First-principles data

* BaMg<sub>5</sub>Bi<sub>4</sub> (P-3m1): HSE06 theoretical E<sub>g</sub>^dir 0.61 eV
* NaF (Pm-3m): HSE06 magnetic moment 0.0 μ_B/atom
* SrB<sub>2</sub>O<sub>4</sub> (C2): GGA-PBE average volume per atom 13 Å3/atom [experiment: SrB2O4 (Pbcn): volume = 12.26 Å³/atom (293 K, diffraction)]
* Ba2TaMoO6 (Fm-3m): r2SCAN+U density 7.71 g/cm³, energy relative to competing phases -72 meV/atom